First-principles data

HfSe₂BrCl (P1, No. 1) by r2SCAN+D3(BJ) => ρ 5.646 g/cm3, nearest-neighbor distance averaged over all atoms 2.500 Å, lattice parameter a 6.578 Å, unit cell dimension b 6.950 Å, unit cell dimension c 7.286 Å, average distance from Cl to its 2 nearest neighbors 2.612 Å
Sn₂FeMnLa (I4̄m2, No. 119) by r2SCAN (remark: not the ground state) => ρ 7.020 g/cm3, nearest-neighbor distance averaged over all atoms 2.832 Å, lattice parameter a 4.400 Å, unit cell dimension c 11.90 Å, ⟨d⟩ from the Sn site to its 4 NNs 2.682 Å
ZrNb2Se4Te2 (P3m1) by r2SCAN+D3(BJ) => ρ 6.378 g/cm3, nearest-neighbor distance averaged over all atoms 2.674 Å, lattice parameter a 3.633 Å, unit cell dimension c 19.31 Å, ⟨d⟩ from the Nb site to its 6 NNs 2.667 Å
Zr₃CN₂ (P6̄2m, No. 189) by r2SCAN => ρ 6.827 g/cm3, nearest-neighbor distance averaged over all atoms 2.340 Å, lattice parameter a 5.510 Å, unit cell dimension c 2.902 Å, ⟨d⟩ from the Zr site to its 6 NNs 2.341 Å
Mg₂SeS (P3m1, No. 156), superlattice with a 2 + 2 repeat by r2SCAN => ρ 2.724 g/cm3, nearest-neighbor distance averaged over all atoms 2.486 Å, lattice parameter a 4.118 Å, unit cell dimension c 13.25 Å, average distance from Se to its 4 nearest neighbors 2.548 Å, average distance from S to its 4 nearest neighbors 2.473 Å
ZnPbCdMgSe₄ (I4̄, No. 82) by HSE06 => ρ 5.183 g/cm3, nearest-neighbor distance averaged over all atoms 2.578 Å, lattice parameter a 6.254 Å, unit cell dimension c 11.88 Å, average distance from Mg to its 4 nearest neighbors 2.596 Å, average distance from Cd to its 4 nearest neighbors 2.681 Å
Ir₃Sr₂Ge (R3̄m, No. 166) by PBEsol => ρ 12.25 g/cm3, nearest-neighbor distance averaged over all atoms 2.775 Å, lattice parameter a 5.569 Å, unit cell dimension c 12.48 Å, ⟨d⟩ from the Ir site to its 12 NNs 2.940 Å
YRh2PtB (P4/mmm) by r2SCAN => ρ 11.15 g/cm3, nearest-neighbor distance averaged over all atoms 2.276 Å, lattice parameter a 4.217 Å, unit cell dimension c 4.191 Å, ⟨d⟩ from the Y site to its 12 NNs 2.976 Å
KZnSO4F (C2/c) by HSE06 => ρ 3.401 g/cm3, nearest-neighbor distance averaged over all atoms 1.714 Å, lattice parameter a 7.045 Å, unit cell dimension b 9.162 Å, unit cell dimension c 7.203 Å, lattice parameter β (conventional cell) 112.7 °
germanium monoselenide (P3m1, No. 156) by r2SCAN+rVV10 => ρ 4.779 g/cm3, nearest-neighbor distance averaged over all atoms 2.549 Å, lattice parameter a 3.656 Å, unit cell dimension c 4.551 Å, ⟨d⟩ from the Se site to its 3 NNs 2.549 Å; vs experimental value: GeSe (orthorhombic, Pnma): density 5.52 g/cm³
vacancy-ordered double perovskite WRb₂Cl₆ by r2SCAN => ρ 3.823 g/cm3, nearest-neighbor distance averaged over all atoms 2.629 Å, lattice parameter a 9.953 Å, ⟨d⟩ from the W site to its 6 NNs 2.374 Å; vs experimental value: a = 10.02 Å (synchrotron powder X-ray diffraction)
MgAs₂S₆ (C2/m, No. 12) by PBEsol => ρ 3.148 g/cm3, nearest-neighbor distance averaged over all atoms 2.228 Å, lattice parameter a 11.79 Å, unit cell dimension b 3.660 Å, unit cell dimension c 9.654 Å, lattice parameter β (conventional cell) 111.8 °